Simulation summary

Compound  Symmetry  Theory  Result  observed
KAgTe  No. 129  PET-MAD-S 1.6+D3(BJ) (machine-learned potential)  lowest zone-center optical phonon frequency (negative if imaginary) 34.01 1/cm  -
wurtzite silver bromide  -  DFT-r2SCAN  lowest zone-center optical phonon frequency (negative if imaginary) 13.45 1/cm; mean electronic dielectric constant ε∞ 3.957; zero-frequency electronic refractive index (directional average) 1.989  AgBr (Fm-3m): electronic permittivity 4.62 (298 K), refractive index 2.253 (at 589.3 nm)
Hf₃ZrN₄  No. 221  SevenNet-l3i5 (machine-learned potential)  lowest zone-center optical phonon frequency (negative if imaginary) 117.3 1/cm  -
ZrTaNb₂N₄  No. 156  SevenNet-l3i5 (machine-learned potential)  lowest zone-center optical phonon frequency (negative if imaginary) 92.50 1/cm  -